DFT results

Q: What does PET-OMat-S (machine-learned potential) give for cubic ScHfFe$_{4}$ [F$\bar{4}$3m] (remark: without LO-TO splitting)?
A: The top zone-centre optical mode is 342 cm⁻¹.

Q: What does vdW-DF-cx give for Al3B3N4Sb2 [Amm2]?
A: The theoretical energy gap is 0.00 eV.

Q: What does DFT (PBE) give for trigonal Ti$_{3}$Ir$_{3}$Ge$_{2}$Si [P3]?
A: The average DOS within approximately ±0.2 eV of the Fermi level is 0.656 states/eV per atom.

Q: What does r2SCAN meta-GGA give for CsAgF3 [I4/mcm] (+2.4% biaxial strain in the (001) plane)?
A: The a-axis lattice constant is 6.486 Å, the cell parameter along the c axis is 8.572 Å, the mass density is 5.485 g/cm^3, the mean nearest-neighbour distance is 2.311 Å, the d$_{min}$(Cs–first shell) is 3.145 Å and the longest Cs bond length in the first coordination shell is 3.243 Å.
Experimentally, unstrained CsAgF3 (tetragonal distorted perovskite, I4/mcm) has a = 6.489, c = 8.52 Å.

Q: What does DFT (PBE) give for alpha-quartz silicon dioxide [P3$_{2}$21] (-1.2% [0001] uniaxial strain)?
A: The a-axis lattice constant is 5.036 Å, the cell parameter along the c axis is 5.452 Å, the mass density is 2.500 g/cm^3, the mean nearest-neighbour distance is 1.625 Å, the d$_{min}$(Si–first shell) is 1.625 Å and the longest Si bond length in the first coordination shell is 1.628 Å.
In experiments on unstrained SiO2 (α quartz, P3121), a = 4.9, c = 5.39 Å (298 K). In experiments on unstrained SiO2 (β-quartz (low-temperature form, trigonal), P3121), the density is 2.65 g/cm³ (293 K).

Task: estimate the r²SCAN+D3(BJ) result for monoclinic K$_{2}$Hg$_{3}$Sn$_{2}$S$_{8}$ [C2].
Answer: heat of formation -0.71 eV/atom

Task: estimate the r2SCAN meta-GGA result for Ga3AlIn2N6 [P31m] (+3% uniaxial strain along [1-100]).
Answer: hole effective mass (harmonic mean over directions) 0.420 m0, energy difference ΔE with respect to the unstrained lattice 8.161 meV per atom and longitudinal stress in uniaxial tension (+) or compression (−) 6.904 GPa

Task: estimate the RPBE result for a two-dimensional crystal of ordered GaSe$_{0.5}$S$_{0.5}$ (both in-plane lattice constants changed by -1%).
Answer: energy difference ΔE with respect to the unstrained lattice 1.080 meV per atom and average in-plane stress σ$_{2D}$ (+ tensile, − compressive) -0.843 N/m

Q: What does PET-MAD-S 1.6+D3(BJ) (machine-learned potential) give for tetragonal Zn$_{7}$S$_{5}$Se$_{2}$ [I$\bar{4}$m2]?
A: The K$_{0}$ is 73 GPa.

Task: estimate the DFT (PBEsol) result for Au [Fm-3m].
Answer: K$_{0}$ 175 GPa
Experimentally, it has a bulk modulus of 173.2 GPa (fcc, 293 K).

Task: estimate the DFT-LDA result for Sb [Pm-3m].
Answer: mean Fermi speed 15.62 10⁵ m/s

Q: What does MACE-MPA-0 (machine-learned potential) give for Fe3Pt2Ni3 [P4mm]?
A: The frequency of the lowest Γ-point optical mode (negative values denote imaginary frequencies) is 89.94 cm⁻¹.

Q: What does PET-OMat-S (machine-learned potential) give for Bi3Fe2AlO9 [Cmmm]?
A: The mean atomic volume is 11.9 Å^3/atom.

Q: What does DFT (PBE) give for a two-dimensional crystal of FeSe (ferrous selenide) (both in-plane lattice constants changed by -1.5%) (remark: doubtful; without LO-TO splitting)?
A: The top zone-centre optical mode is 339 cm⁻¹.

Task: estimate the CHGNet 0.3.0+D3(BJ) (machine-learned potential) result for rhombohedral LiInPCl [R3m] (P = 8 GPa).
Answer: frequency of the lowest Γ-point optical mode (negative values denote imaginary frequencies) 79.81 cm⁻¹

Task: estimate the DFT (PBE) result for trigonal Zr$_{5}$TaC$_{4}$ [P3m1].
Answer: heat of formation -0.68 eV/atom

Q: What does DFT (PBE) give for trigonal AlGa$_{5}$N$_{6}$ [P31m]?
A: The mean atomic volume is 11.6 Å^3/atom.

Task: estimate the r2SCAN meta-GGA result for orthorhombic Sc$_{2}$Se$_{3}$ (scandium sesquiselenide) [Pnma] (under biaxial strain of +2% in the (100) plane).
Answer: mean atomic volume 21.9 Å^3/atom

Q: What does DFT (PBE) give for rhombohedral MgCoO$_{2}$ [R$\bar{3}$m]?
A: The heat of formation is -1.66 eV/atom.

Q: What does LDA (VWN) give for hexagonal MoP (molybdenum monophosphide) [P6$_{3}$/mmc] (relaxed from P63/mmc)?
A: The average DOS within approximately ±0.2 eV of the Fermi level is 0.429 states/eV per atom.

Q: What does HSE06@PBE give for alpha-cristobalite germanium oxide?
A: The theoretical E$_{g}$ (direct) is 5.303 eV.
In the lab, GeO2 (rutile, P42/mnm) shows a band gap of 4.6 eV (single crystal, spectroscopic ellipsometry).

Task: estimate the DFT (PBEsol) result for Cd3In2SnO8 [Cm] (-0.8% biaxial strain in the (010) plane).
Answer: mean atomic volume 14.2 Å^3/atom

Q: What does DFT (PBEsol) give for SnGeS4 [P-421m]?
A: The frequency of the lowest Γ-point optical mode (negative values denote imaginary frequencies) is -129.6 cm⁻¹.

Task: estimate the HSE06@PBE result for orthorhombic HfWO$_{5}$ [Pmn2$_{1}$].
Answer: theoretical energy gap 2.46 eV

Q: What does DFT (PBE) give for hexagonal ScHf$_{3}$ [P6$_{3}$/mmc]?
A: The average DOS within approximately ±0.2 eV of the Fermi level is 0.737 states/eV per atom.

Task: estimate the DFT (PBE) result for monoclinic ordered W$_{0.5}$Mo$_{0.5}$ [P2$_{1}$/m].
Answer: heat of formation 0.00 eV/atom

Task: estimate the DFT (PBE) result for monoclinic Sc$_{4}$BN$_{5}$ [C2/m] (remark: doubtful: it includes the strain energy of another functional's geometry).
Answer: heat of formation -1.11 eV/atom

Task: estimate the PBE+SOC result for trigonal Ti$_{2}$HfCN$_{2}$ [P3m1] (+3% [0001] uniaxial strain).
Answer: average DOS within approximately ±0.4 eV of the Fermi level 0.353 states/eV per atom

Task: estimate the PBE+U result for CdV2P2O10 [Fdd2].
Answer: mean atomic volume 11.4 Å^3/atom
Experiment gives it a volume of 10.93 Å³/atom (diffraction).

Task: estimate the PW91 result for rhombohedral CoNiGe$_{2}$Si$_{2}$ [R$\bar{3}$m] (sheared by +3.38% between the [1$\bar{1}$00] and [0001] axes).
Answer: average DOS within approximately ±0.2 eV of the Fermi level 0.255 states/eV per atom, energy difference ΔE with respect to the unstrained lattice 2.493 meV per atom and shearing stress 1.583 GPa

Q: What does PET-OMat-S+D3(BJ) (machine-learned potential) give for InGa3Se4 [P3m1]?
A: The heat of formation is -0.52 eV/atom.

Task: estimate the WC result for monoclinic TaW$_{6}$Mo [P2/m] (under biaxial strain of -2% in the (001) plane).
Answer: average DOS within approximately ±0.2 eV of the Fermi level 0.416 states/eV per atom